Relaxed structures from a DFT study of Sn on Al's site in MgAl2O4 (Fd-3m)

They can include metastable forms and reference structures, such as a clean host or a free molecule. Learned potentials proposed many of the starting structures, and made any amorphous part.

A periodic cell (Al23Mg12O48Sn, charge +1), relaxed in r2SCAN:
84
Lattice="-8.0847 -4.0424 4.0424 -4.0424 4.0424 8.0847 -4.0424 8.0847 -4.0424" pbc="T T T"
Al -4.011 6.127 -1.953
O -5.924 6.165 -1.92
O -9.971 3.953 -0.109
O -4.151 6.186 -0.077
O -5.96 7.963 -0.113
Al -2.021 2.022 0.006
Al -8.06 4.043 -0.023
Al -6.061 6.064 0
O -3.927 1.908 0.114
O -6.163 4.164 0.112
O -7.971 5.941 0.076
Mg -7.059 1.008 1.015
Mg -11.135 5.042 0.99
Mg -7.049 9.123 0.97
O -3.928 0.105 1.911
O -10.196 1.928 1.929
O -2.133 1.909 1.914
O -7.974 4.132 1.888
O -6.199 5.962 1.919
Al -2.023 0.003 2.018
Al -4.04 2.021 2.021
Al -6.058 4.04 2.024
Al -8.111 6 1.953
O -8.225 7.944 2.009
O -8.173 -0.103 2.143
Al -10.043 0.025 2.083
O -5.948 2.133 2.129
O -4.153 3.937 2.131
O -10.012 6.157 2.113
O -12.234 3.953 2.154
Mg -5.056 -1.008 3.019
Mg -5.011 7.046 3.008
Mg -9.072 3.042 3.053
O -8.201 -1.913 3.924
O -4.154 2.134 3.928
O -5.949 3.928 3.933
O -8.227 6.051 3.897
O -10.115 7.944 3.899
O -9.982 -0.103 3.952
Al -8.083 0 4.042
Al -6.059 2.02 4.036
Al -4.037 4.042 4.039
Al -10.172 6.001 4.014
Sn -8.082 8.085 4.042
O -6.184 0.103 4.133
Al -12.148 4.042 4.065
O -7.965 1.913 4.16
O -10.236 4.132 4.151
O -12.049 5.941 4.153
O -6.05 8.226 4.184
O -7.938 10.118 4.187
Mg -11.11 1.008 5.066
Mg -7.048 5.018 5.077
Mg -11.154 9.123 5.076
O -7.992 0.103 5.941
O -10.205 5.963 5.925
Al -6.123 -0.025 6.002
O -6.164 1.887 5.961
O -12.012 4.164 5.962
O -3.931 4.157 5.951
Al -8.088 2.02 6.066
Al -10.101 4.039 6.067
Al -12.125 6.064 6.063
O -7.94 8.225 6.075
O -9.996 2.133 6.177
O -8.192 3.928 6.176
O -14.044 6.165 6.201
O -5.959 6.198 6.166
O -12.238 7.963 6.165
Mg -9.106 -1.008 7.069
Mg -5.075 3.066 7.05
Mg -9.117 7.046 7.114
O -8.197 2.135 7.971
O -9.994 3.938 7.972
O -12.201 6.186 7.973
Al -10.104 2.021 8.085
Al -8.086 4.043 8.088
Al -14.077 6.127 8.113
O -10.214 0.105 8.197
O -12.011 1.908 8.198
O -6.174 4.156 8.194
O -10.212 1.909 9.992
Al -10.107 0.003 10.102
Al -12.119 2.022 10.103

A periodic cell (Al23Mg12O48Sn, charge -1), relaxed in r2SCAN with forces of up to 0.12 eV/Å left:
84
Lattice="-8.0847 -4.0424 4.0424 -4.0424 4.0424 8.0847 -4.0424 8.0847 -4.0424" pbc="T T T"
Al -3.966 6.146 -1.927
O -5.926 6.176 -1.932
O -3.763 4.333 -1.72
O -9.945 3.971 -0.15
Al -8.016 4.052 -0.093
O -6.008 7.981 -0.115
Al -2.005 2.03 -0.001
O -7.959 5.924 0.028
Al -6.067 6.073 -0.01
O -4.205 6.245 -0.024
O -3.918 1.91 0.105
O -6.112 4.185 0.063
Mg -7.114 1.029 0.998
Mg -11.154 4.976 0.964
Mg -7.092 9.103 1.014
O -7.92 4.064 1.748
O -3.935 0.109 1.901
O -2.134 1.91 1.91
Al -8.152 5.947 1.925
O -6.206 5.956 1.919
O -8.273 7.862 1.912
Al -2.029 -0.002 2.017
Al -4.038 2.025 2.013
O -10.117 2.063 2.007
Al -6.05 4.041 1.983
O -10.083 6.126 2.036
Al -9.978 0.126 2.136
O -5.935 2.129 2.116
O -4.14 3.943 2.115
O -8.103 -0.104 2.219
O -12.267 3.969 2.169
Mg -5.06 -0.998 3.03
Mg -8.996 3.242 3.122
Mg -5.057 7.077 3.059
O -8.414 5.501 3.707
O -8.189 -1.941 3.933
O -4.145 2.143 3.924
O -5.937 3.936 3.92
O -10.178 7.863 3.852
O -9.908 -0.102 4.011
Al -6.054 2.032 4.041
Al -4.04 4.05 4.031
Al -10.192 5.945 3.965
Al -8.048 0.006 4.074
O -6.182 0.129 4.134
Al -12.206 4.048 4.097
Sn -7.943 7.88 4.15
O -7.949 1.959 4.172
O -10.369 4.061 4.199
O -12.087 5.925 4.157
O -7.866 10.117 4.244
Mg -11.119 1.031 5.013
Mg -7.079 5.06 5.039
Mg -11.098 9.101 5.023
O -7.984 0.129 5.942
O -10.196 5.956 5.91
Al -6.09 -0.044 6.026
O -6.145 1.902 5.973
O -12.055 4.182 6.003
O -3.929 4.153 5.952
Al -12.126 6.073 6.049
Al -8.076 2.034 6.066
Al -10.136 4.041 6.069
O -12.232 7.982 6.104
O -10.002 2.13 6.186
O -8.198 3.937 6.183
O -14.048 6.176 6.191
O -5.941 6.214 6.178
Mg -9.091 -1.001 7.058
Mg -5.02 3.021 7.098
Mg -9.063 7.075 7.063
O -12.132 6.255 7.909
O -8.194 2.142 7.975
O -10.004 3.943 7.979
Al -10.106 2.027 8.083
Al -8.088 4.05 8.08
O -10.218 0.109 8.183
O -12.013 1.909 8.202
O -6.167 4.152 8.187
Al -14.035 6.15 8.154
O -13.804 4.347 8.364
O -10.209 1.911 9.985
Al -10.098 -0.001 10.088
Al -12.119 2.032 10.115

A periodic cell (Al23Mg12O48Sn, charge -3), relaxed in r2SCAN with forces of up to 0.17 eV/Å left:
84
Lattice="-8.0847 -4.0424 4.0424 -4.0424 4.0424 8.0847 -4.0424 8.0847 -4.0424" pbc="T T T"
O -5.923 6.217 -1.922
Al -3.926 6.27 -1.89
O -3.768 4.45 -1.755
Al -7.937 4.046 -0.158
O -9.778 4.086 -0.221
Al -2.01 2.014 -0.015
O -6.049 4.16 0.023
O -7.907 5.887 -0.026
Al -6.071 6.067 -0.006
O -4.236 6.252 0.019
O -6.09 7.974 -0.036
O -3.928 1.914 0.092
Mg -11.246 4.768 0.879
Mg -7.108 1.039 1.003
Mg -7.177 9.092 1.124
O -7.873 4.007 1.681
O -8.364 7.696 1.768
O -3.954 0.116 1.906
O -2.162 1.928 1.914
Al -8.211 5.87 1.882
O -6.218 5.921 1.917
O -10.182 6.012 1.938
Al -4.044 2.028 2.017
Al -6.042 4.036 1.968
Al -2.052 0.018 2.065
Al -10.027 0.153 2.101
O -10.035 2.082 2.085
O -5.927 2.128 2.119
O -4.14 3.94 2.125
O -8.139 -0.112 2.175
O -12.346 4.085 2.349
Mg -5.054 -1.025 3.06
Mg -8.976 3.329 3.15
Mg -5.177 7.085 3.126
O -8.532 5.312 3.594
O -10.396 7.685 3.753
O -8.203 -1.952 3.92
O -4.164 2.139 3.942
O -5.961 3.954 3.92
Al -10.248 5.867 3.916
O -9.943 -0.114 3.988
Al -8.089 0.007 4.033
Al -6.082 2.042 4.046
O -6.233 0.126 4.083
O -7.974 1.965 4.149
Al -4.062 4.047 4.052
Sn -8.112 8.078 4.055
Al -12.288 4.046 4.193
O -12.161 5.88 4.224
O -10.446 4.007 4.253
O -7.649 10.862 4.477
Mg -11 9.092 4.948
Mg -11.125 1.035 5.01
Mg -7.177 5.226 4.955
O -8.045 0.128 5.884
O -6.187 1.879 5.938
O -10.216 5.919 5.912
Al -6.155 -0.144 5.972
Al -8.081 2.04 6.042
O -3.931 4.142 5.952
O -12.163 7.974 6.041
Al -10.16 4.034 6.085
O -12.103 4.159 6.081
Al -12.135 6.066 6.058
O -10.009 2.126 6.196
O -8.207 3.953 6.165
O -14.055 6.214 6.208
O -5.949 6.217 6.175
Mg -8.999 7.085 6.947
Mg -9.058 -1.022 7.073
Mg -4.968 2.871 7.164
O -12.115 6.246 7.895
O -8.184 2.138 7.962
O -10 3.938 7.987
Al -10.109 2.026 8.08
Al -8.075 4.047 8.064
O -10.22 0.114 8.172
O -12.035 1.914 8.198
O -6.174 4.144 8.197
Al -14.02 6.268 8.201
O -13.918 4.44 8.349
O -10.214 1.927 9.962
Al -10.063 0.016 10.074
Al -12.142 2.013 10.115

A periodic cell (Al23Mg12O48Sn, charge -2, atomic moments summing to 0.6 μB), relaxed in r2SCAN with forces of up to 0.10 eV/Å left:
84
Lattice="-8.0847 -4.0424 4.0424 -4.0424 4.0424 8.0847 -4.0424 8.0847 -4.0424" pbc="T T T"
O -5.923 6.195 -1.93
Al -3.939 6.225 -1.897
O -3.78 4.393 -1.76
O -9.83 4.045 -0.192
Al -7.973 4.048 -0.122
O -6.058 7.969 -0.067
Al -2.018 2.02 -0.009
O -7.924 5.894 -0.01
Al -6.07 6.069 -0.005
O -4.216 6.247 0.003
O -3.933 1.912 0.098
O -6.082 4.168 0.056
Mg -11.233 4.811 0.894
Mg -7.107 1.029 1.006
Mg -7.143 9.094 1.067
O -7.904 4.049 1.734
O -8.353 7.75 1.766
O -3.952 0.111 1.907
O -2.157 1.921 1.914
Al -8.199 5.913 1.889
O -6.217 5.942 1.92
Al -2.047 0.009 2.049
Al -4.048 2.026 2.015
Al -6.049 4.043 1.982
O -10.157 6.029 1.967
Al -10.026 0.132 2.102
O -10.064 2.065 2.061
O -5.938 2.132 2.118
O -4.144 3.942 2.124
O -8.141 -0.115 2.18
O -12.319 4.046 2.298
Mg -5.061 -1.019 3.053
Mg -8.989 3.283 3.138
Mg -5.121 7.085 3.09
O -8.46 5.514 3.667
O -10.379 7.745 3.77
O -8.209 -1.957 3.916
O -4.162 2.14 3.933
O -5.956 3.946 3.924
Al -10.24 5.912 3.928
O -9.943 -0.116 3.987
Al -8.09 0.004 4.035
Al -6.076 2.033 4.04
Al -4.051 4.047 4.039
Sn -8.1 8.086 4.045
O -6.234 0.125 4.089
O -7.969 1.965 4.157
Al -12.251 4.048 4.155
O -10.394 4.049 4.223
O -12.141 5.891 4.204
O -7.721 10.662 4.406
Mg -11.121 1.028 5.016
Mg -7.125 5.128 5.004
Mg -11.06 9.094 4.984
O -8.039 0.126 5.889
O -6.178 1.879 5.949
O -3.935 4.149 5.945
O -10.209 5.942 5.911
Al -6.154 -0.122 5.974
Al -8.087 2.033 6.05
O -12.072 4.168 6.047
Al -10.146 4.043 6.078
Al -12.133 6.068 6.058
O -12.194 7.969 6.072
O -10.01 2.131 6.188
O -8.203 3.945 6.171
O -14.059 6.195 6.206
O -5.959 6.215 6.167
Mg -9.037 7.086 7.007
Mg -9.071 -1.017 7.066
Mg -5.015 2.967 7.114
O -12.128 6.244 7.912
O -8.194 2.14 7.965
O -10.003 3.941 7.983
Al -10.112 2.026 8.079
Al -8.087 4.048 8.076
O -10.22 0.11 8.175
O -12.029 1.912 8.193
O -6.182 4.15 8.192
Al -14.027 6.224 8.188
O -13.904 4.388 8.343
O -10.214 1.921 9.969
Al -10.079 0.009 10.08
Al -12.136 2.019 10.108

A periodic cell (Al23Mg12O48Sn, atomic moments summing to 0.9 μB), relaxed in r2SCAN:
84
Lattice="-8.0847 -4.0424 4.0424 -4.0424 4.0424 8.0847 -4.0424 8.0847 -4.0424" pbc="T T T"
Al -3.992 6.136 -1.942
O -5.925 6.167 -1.921
O -9.942 3.968 -0.125
O -4.164 6.206 -0.053
O -5.979 7.963 -0.107
Al -2.021 2.023 0.002
Al -8.042 4.042 -0.041
Al -6.062 6.064 0
O -3.928 1.905 0.115
O -6.145 4.164 0.107
O -7.959 5.921 0.053
Mg -7.074 1.01 1.014
Mg -11.155 4.994 0.97
Mg -7.066 9.115 0.986
O -3.932 0.105 1.913
O -2.135 1.91 1.915
O -7.958 4.117 1.859
Al -8.131 5.991 1.942
O -6.199 5.96 1.92
O -8.274 7.892 1.895
Al -2.024 0 2.025
O -10.161 1.965 1.964
Al -4.04 2.021 2.021
Al -6.057 4.042 2.017
Al -10.036 0.05 2.088
O -5.945 2.132 2.127
O -4.149 3.938 2.129
O -10.047 6.119 2.078
O -8.157 -0.109 2.163
O -12.25 3.968 2.183
Mg -5.054 -1.01 3.034
Mg -5.027 7.055 3.025
Mg -9.053 3.091 3.072
O -8.278 5.93 3.847
O -8.202 -1.929 3.922
O -4.152 2.137 3.926
O -5.945 3.928 3.931
O -10.23 7.892 3.85
O -9.962 -0.109 3.967
Al -8.083 0 4.042
Al -6.06 2.02 4.039
Al -4.035 4.043 4.037
Al -10.183 5.991 3.994
Sn -8.083 8.085 4.042
O -6.203 0.109 4.117
Al -12.166 4.042 4.083
O -7.963 1.929 4.162
O -10.266 4.117 4.167
O -12.072 5.921 4.166
O -5.936 8.278 4.234
O -7.888 10.239 4.237
Mg -11.111 1.01 5.05
Mg -7.059 5.026 5.065
Mg -11.138 9.115 5.059
O -8.008 0.11 5.921
O -3.93 4.156 5.947
O -10.205 5.96 5.926
Al -6.129 -0.05 5.996
O -6.163 1.888 5.962
O -12.018 4.164 5.98
Al -8.085 2.02 6.065
Al -10.108 4.043 6.068
Al -12.125 6.064 6.063
O -12.232 7.963 6.146
O -9.997 2.132 6.179
O -8.193 3.928 6.18
O -14.046 6.167 6.2
O -5.96 6.197 6.165
O -7.891 8.278 6.189
Mg -9.09 -1.01 7.07
Mg -5.063 3.059 7.061
Mg -9.1 7.055 7.098
O -8.198 2.137 7.972
O -9.996 3.938 7.976
O -12.178 6.206 7.961
Al -10.104 2.021 8.085
Al -8.087 4.043 8.09
Al -14.067 6.136 8.133
O -10.212 0.105 8.193
O -12.01 1.905 8.196
O -6.178 4.156 8.195
O -10.21 1.91 9.99
Al -10.099 0 10.101
Al -12.122 2.023 10.104

A periodic cell (Al23Mg12O48Sn, charge -1), relaxed in r2SCAN with forces of up to 0.11 eV/Å left:
84
Lattice="-8.0847 -4.0424 4.0424 -4.0424 4.0424 8.0847 -4.0424 8.0847 -4.0424" pbc="T T T"
O -5.929 6.174 -1.931
Al -3.977 6.157 -1.93
O -3.803 4.299 -1.775
O -9.911 3.992 -0.152
Al -8.025 4.048 -0.072
O -6.015 7.967 -0.102
Al -2.026 2.027 -0.004
O -7.95 5.906 0.02
Al -6.07 6.069 -0.005
O -4.192 6.236 -0.028
O -3.937 1.908 0.109
O -6.126 4.171 0.091
Mg -11.187 4.931 0.941
Mg -7.106 1.017 1.006
Mg -7.098 9.107 1.006
O -7.944 4.102 1.811
O -8.331 7.843 1.782
O -3.946 0.109 1.91
O -2.146 1.917 1.914
Al -8.162 5.981 1.922
O -6.211 5.963 1.921
Al -2.036 0.003 2.03
O -10.13 2.018 1.997
Al -4.048 2.026 2.015
Al -6.061 4.049 2.001
O -10.093 6.08 2.034
Al -10.034 0.088 2.094
O -5.95 2.135 2.117
O -4.15 3.943 2.12
O -8.148 -0.115 2.179
O -12.28 3.992 2.218
Mg -5.059 7.073 3.044
Mg -5.061 -1.007 3.05
Mg -9.035 3.167 3.092
O -8.342 5.792 3.786
O -10.355 7.841 3.795
O -8.212 -1.948 3.913
O -4.159 2.144 3.922
O -5.947 3.936 3.924
O -9.945 -0.115 3.979
Al -8.089 0.004 4.037
Al -6.069 2.026 4.035
Al -4.04 4.047 4.028
Al -10.207 5.98 3.965
Sn -8.091 8.08 4.046
O -6.23 0.125 4.097
Al -12.201 4.048 4.104
O -7.967 1.957 4.159
O -10.317 4.102 4.183
O -12.109 5.904 4.179
O -7.843 10.371 4.284
Mg -11.121 1.016 5.02
Mg -7.082 5.042 5.045
Mg -11.123 9.107 5.03
O -8.031 0.125 5.894
O -3.936 4.158 5.936
O -10.207 5.963 5.917
Al -6.145 -0.076 5.983
O -6.167 1.891 5.96
O -12.037 4.171 6.003
Al -8.092 2.025 6.057
Al -10.127 4.049 6.066
Al -12.133 6.069 6.058
O -12.23 7.967 6.114
O -10.01 2.135 6.177
O -8.204 3.936 6.179
O -14.059 6.174 6.199
O -5.971 6.204 6.156
Mg -9.075 -1.006 7.066
Mg -5.056 3.052 7.071
Mg -9.084 7.073 7.07
O -12.157 6.234 7.937
O -8.206 2.144 7.968
O -10.008 3.943 7.977
Al -10.112 2.026 8.079
Al -8.099 4.047 8.087
O -10.217 0.109 8.181
O -12.018 1.908 8.19
O -6.191 4.159 8.192
Al -14.06 6.156 8.151
O -13.912 4.297 8.322
O -10.214 1.917 9.981
Al -10.098 0.003 10.091
Al -12.131 2.026 10.1

A periodic cell (Al51Mg26O104Sn, charge +1), relaxed in r2SCAN:
182
Lattice="12.1271 4.0424 0 4.0424 0 12.1271 0 -12.1271 4.0424" pbc="T T T"
Mg 9.097 1.005 1.008
O 1.907 -2.13 1.914
O 9.994 -2.127 1.912
O 4.144 0.081 1.89
O 12.234 0.118 1.921
Al 2.021 -4.036 2.026
Al 8.085 -2.018 2.019
Al 6.065 -0.01 2.018
Al 12.122 2.024 2.026
O 3.934 -4.147 2.133
O 6.175 -1.913 2.13
O 7.972 -0.104 2.132
O 10.207 2.129 2.131
Mg 7.081 -5.045 3.028
Mg 3.03 -1.025 3.032
Mg 11.112 -1.006 3.033
O 6.178 -8.204 3.934
O 12.008 -5.953 3.923
O 3.929 -5.948 3.933
O 2.132 -4.152 3.94
O 10.203 -4.152 3.921
O 7.975 -1.912 3.93
O 6.175 -0.114 3.927
O 12.004 2.125 3.935
Al 8.089 -8.089 4.039
Al 2.018 -6.06 4.032
Al 10.099 -6.066 4.034
Al 4.044 -4.037 4.04
Al 12.102 -4.038 4.016
Al 6.067 -2.025 4.041
Al 8.087 -0.007 4.045
Al 10.099 2.013 4.042
O 4.145 -10.238 4.125
O 1.889 -7.981 4.121
O 9.995 -7.975 4.149
O 12.237 -2.127 4.148
O 1.887 0.081 4.146
O 8.187 -6.175 4.152
O 5.956 -3.937 4.156
O 4.157 -2.13 4.154
O 9.992 0.107 4.155
O 8.192 1.905 4.162
Mg 0.984 -11.142 5.027
Mg 5.083 -7.047 5.012
Mg 9.096 -3.028 5.048
Mg 13.132 1.014 5.048
Mg 5.081 0.969 5.082
O 8.194 -7.97 5.949
O 9.995 -6.176 5.946
O 12.208 -3.939 5.928
Al 4.013 -10.178 5.992
O 5.925 -10.213 5.959
Al 1.949 -8.114 5.99
O 1.916 -6.202 5.955
O 4.161 -3.929 5.952
O 5.956 -2.125 5.953
O 8.189 0.112 5.956
O 9.998 1.909 5.956
O 3.899 -8.228 6.053
Al 10.103 -8.088 6.06
Al 8.094 -6.06 6.059
Al 6.071 -4.031 6.063
Al 4.043 -2.021 6.064
Al 12.117 -2.018 6.056
Al 10.106 0 6.064
Al 8.095 2.018 6.072
Al 14.141 4.031 6.065
O 2.109 -10.017 6.152
O 12.008 -8.198 6.178
O 6.171 -5.956 6.202
O 7.979 -4.151 6.169
O 2.129 -1.917 6.174
O 10.214 -1.909 6.171
O 3.924 -0.113 6.175
O 12.024 -0.112 6.171
Mg 7.115 -9.124 7.047
Mg 3.005 -5.012 7.046
Mg 11.103 -5.056 7.068
Mg 7.08 -1.014 7.078
O 3.898 -10.118 7.942
O 2.009 -8.228 7.941
O 10.201 -8.204 7.975
O 8.006 -5.932 7.98
O 6.198 -4.124 7.981
O 3.928 -1.912 7.973
O 12.02 -1.905 7.966
O 10.22 -0.106 7.971
Al 1.948 -10.178 8.055
Sn 4.042 -8.085 8.085
Al 12.099 -8.107 8.092
Al 6.137 -5.992 8.114
Al 8.112 -4.02 8.078
Al 10.112 -2.013 8.084
Al 4.041 -0.005 8.087
Al 12.126 0.007 8.082
Al 14.145 2.026 8.087
O 6.075 -7.942 8.229
O 12.206 -6.195 8.189
O 4.187 -6.053 8.227
O 10.011 -3.923 8.195
O 8.207 -2.125 8.193
O 5.953 0.11 8.187
O 14.038 0.114 8.2
O 12.238 1.912 8.197
Mg 9.109 -7.071 9.101
Mg 5.055 -3.017 9.095
Mg 13.097 -3.003 9.123
Mg 9.1 1.007 9.094
O 12.233 -7.976 10.001
O 5.976 -6.153 10.018
O 14.041 -6.171 9.968
O 8.204 -3.929 9.991
O 10.006 -2.129 9.995
O 4.151 0.105 9.994
O 12.242 0.104 9.995
O 14.037 1.914 9.997
O 4.186 -7.942 10.117
Al 12.118 -6.067 10.11
Al 10.108 -4.039 10.109
Al 8.09 -2.023 10.101
Al 6.063 -0.006 10.101
Al 14.149 0.01 10.108
Al 12.128 2.018 10.107
O 6.169 -9.968 10.215
O 8.004 -8.188 10.242
Al 6.136 -8.056 10.18
Al 4.073 -5.991 10.177
O 10.217 -5.951 10.223
O 12.017 -4.157 10.22
O 3.942 -4.124 10.237
O 6.178 -1.912 10.214
O 14.288 -1.914 10.21
O 7.978 -0.117 10.206
O 10.219 2.127 10.215
Mg 11.116 -9.099 11.121
Mg 7.101 -5.027 11.143
Mg 11.116 -1.005 11.119
Mg 15.156 3.031 11.116
Mg 3.002 -9.123 11.158
O 7.976 -10 12.021
O 6.196 -8.188 12.049
O 14.255 -8.19 12.013
O 12.025 -5.952 12.017
O 3.94 -5.931 12.044
O 10.216 -4.152 12.02
O 7.978 -1.921 12.01
O 6.176 -0.116 12.01
O 14.257 -0.11 12.015
O 12.015 2.126 12.023
Al 6.067 -10.11 12.137
Al 10.113 -6.062 12.135
Al 12.122 -4.038 12.13
Al 6.064 -2.021 12.128
Al 14.147 -2.015 12.136
Al 8.09 -0.023 12.104
Al 10.108 2.014 12.118
O 4.156 -10.221 12.237
Al 8.11 -8.089 12.153
O 10.008 -7.975 12.248
O 8.204 -6.174 12.247
Al 4.038 -4.019 12.15
O 5.952 -3.926 12.245
O 14.034 -3.923 12.235
O 4.15 -2.121 12.245
O 12.24 -2.126 12.231
O 9.999 0.11 12.239
Mg 13.131 -7.082 13.141
Mg 9.098 -3.031 13.139
Mg 5.055 -7.069 13.153
O 5.95 -10.222 14.038
O 10.003 -6.173 14.048
O 12.234 -3.926 14.033
Al 4.036 -10.112 14.146
O 8.206 -7.973 14.051
Al 14.139 -4.042 14.143
O 3.922 -8.196 14.245
Al 10.116 -8.086 14.153
Al 8.091 -6.058 14.151
O 14.252 -5.954 14.249
O 12.02 -8.2 14.263
O 6.177 -5.946 14.259
Mg 7.072 -9.1 15.144

A periodic cell (Al51Mg26O104Sn, charge -1), relaxed in r2SCAN:
182
Lattice="12.1271 4.0424 0 4.0424 0 12.1271 0 -12.1271 4.0424" pbc="T T T"
Mg 9.085 1.016 1.017
O 4.195 -0.014 1.753
O 1.933 -2.076 1.946
O 9.996 -2.119 1.92
O 12.246 0.16 1.945
Al 2.035 -3.999 2.046
Al 8.095 -2.014 2.029
Al 6.073 -0.012 1.999
O 3.946 -4.131 2.145
O 6.198 -1.916 2.136
O 7.98 -0.107 2.137
Al 12.133 2.047 2.052
O 10.195 2.132 2.136
Mg 7.088 -5.026 3.047
Mg 11.121 -0.989 3.025
Mg 3.072 -0.868 3.08
O 6.192 -8.195 3.949
O 11.997 -5.951 3.899
O 3.94 -5.935 3.946
O 2.139 -4.139 3.946
O 10.208 -4.145 3.907
O 7.979 -1.909 3.938
O 6.18 -0.109 3.933
Al 8.095 -8.08 4.049
Al 2.024 -6.057 4.035
Al 10.103 -6.058 4.029
Al 12.111 -4.026 4.005
Al 6.064 -2.007 4.048
Al 10.075 2.005 4.046
O 11.959 2.11 3.955
O 4.168 -10.28 4.077
O 1.868 -7.962 4.093
O 10.002 -7.972 4.149
Al 4.044 -4.02 4.054
O 12.239 -2.103 4.141
Al 8.076 -0.003 4.055
O 8.199 -6.166 4.151
O 5.953 -3.918 4.159
O 4.152 -2.108 4.159
O 1.745 -0.01 4.197
O 9.984 0.099 4.157
O 8.185 1.898 4.172
Mg 0.936 -11.189 4.979
Mg 9.122 -3.011 5.041
Mg 5.034 1.028 5.038
Mg 13.143 1.034 5.049
Mg 5.053 -7.078 5.055
O 3.845 -8.317 5.944
O 8.196 -7.965 5.949
O 10.007 -6.167 5.937
O 12.195 -3.921 5.897
Al 3.958 -10.239 5.963
O 5.93 -10.23 5.954
Al 1.97 -8.148 5.998
O 1.927 -6.199 5.952
O 4.16 -3.925 5.965
O 5.956 -2.119 5.958
O 8.201 0.107 5.966
O 9.999 1.898 5.966
O 2.02 -10.057 6.06
Al 10.091 -8.084 6.067
Al 8.101 -6.044 6.064
O 7.986 -4.124 6.137
Al 6.075 -4.03 6.067
Al 4.045 -2.009 6.069
Al 12.144 -2.017 6.052
Al 10.118 0.001 6.065
Al 8.096 2.022 6.096
Al 14.119 4.031 6.072
O 11.977 -8.2 6.191
O 6.187 -5.949 6.198
O 2.132 -1.919 6.194
O 10.235 -1.898 6.171
O 3.926 -0.107 6.184
O 12.038 -0.104 6.169
Mg 7.089 -9.092 7.087
Mg 3.06 -5.074 7.087
Mg 11.132 -5.052 7.063
Mg 7.078 -1.005 7.077
O 3.696 -10.668 7.742
O 1.928 -8.315 7.882
Al 1.921 -10.238 8
O 10.162 -8.21 7.989
O 8.076 -5.848 7.954
O 6.226 -4.102 7.97
O 3.941 -1.909 7.982
O 12.052 -1.902 7.97
O 10.248 -0.105 7.976
Al 12.04 -8.121 8.133
Al 8.14 -3.998 8.054
Al 10.145 -2.006 8.082
Al 4.044 0.003 8.08
Al 12.156 0.003 8.077
Al 14.162 2.021 8.089
Sn 4.163 -8.289 8.182
O 12.163 -6.227 8.207
Al 6.17 -5.986 8.156
O 10.045 -3.9 8.183
O 8.23 -2.112 8.176
O 5.955 0.109 8.194
O 14.065 0.107 8.198
O 12.252 1.909 8.199
O 4.253 -6.067 8.284
O 6.413 -7.796 8.36
Mg 9.053 -7.064 9.104
Mg 5.063 -3.035 9.094
Mg 13.158 -3.042 9.088
Mg 9.133 0.996 9.112
O 14.037 -6.183 9.971
O 8.231 -3.913 9.977
O 10.024 -2.12 9.985
O 4.15 0.106 9.993
O 12.261 0.11 9.988
O 14.046 1.915 9.995
O 12.193 -7.969 10.058
O 6.045 -6.051 10.085
Al 12.116 -6.066 10.112
Al 10.126 -4.033 10.101
Al 8.098 -2.03 10.08
Al 6.065 -0.013 10.093
Al 14.165 0.005 10.112
Al 12.142 2.023 10.11
O 6.194 -9.963 10.243
Al 6.189 -7.986 10.231
Al 4.124 -5.989 10.204
O 10.206 -5.942 10.232
O 12.029 -4.146 10.22
O 6.181 -1.919 10.203
O 14.296 -1.909 10.225
O 7.989 -0.135 10.18
O 10.243 2.139 10.215
O 8.076 -8.197 10.336
O 3.944 -4.101 10.263
O 4.31 -7.805 10.423
Mg 3.043 -9.092 11.131
Mg 11.094 -9.11 11.149
Mg 11.157 -1.02 11.099
Mg 15.157 3.03 11.113
Mg 7.156 -4.965 11.195
O 14.257 -8.193 12.024
O 12.025 -5.933 12.025
O 10.223 -4.132 12.023
O 7.994 -1.945 11.969
O 6.185 -0.125 11.984
O 14.245 -0.082 12.02
O 12.03 2.138 12.021
Al 6.086 -10.101 12.146
O 8.004 -10.027 12.055
O 6.277 -8.193 12.121
Al 10.122 -6.047 12.148
O 3.932 -5.846 12.11
Al 12.134 -4.028 12.128
Al 6.082 -2.003 12.143
Al 14.166 -2.001 12.139
Al 8.127 -0.046 12.054
Al 10.118 2.014 12.124
O 4.162 -10.22 12.24
Al 8.146 -8.099 12.203
Al 4.039 -3.986 12.172
O 14.04 -3.918 12.235
O 12.255 -2.122 12.241
O 10.058 0.11 12.198
O 10.035 -7.964 12.292
O 8.23 -6.158 12.281
O 5.966 -3.887 12.274
O 4.16 -2.093 12.262
Mg 5.061 -7.059 13.117
Mg 13.133 -7.072 13.133
Mg 9.104 -3.007 13.151
O 5.956 -10.229 14.048
O 12.243 -3.922 14.037
Al 4.042 -10.104 14.135
O 8.233 -7.965 14.093
O 10.021 -6.154 14.067
Al 14.149 -4.036 14.133
O 3.925 -8.185 14.229
Al 10.135 -8.068 14.183
Al 8.101 -6.047 14.173
O 14.252 -5.948 14.241
O 12.038 -8.19 14.272
O 6.185 -5.926 14.257
Mg 7.075 -9.097 15.168
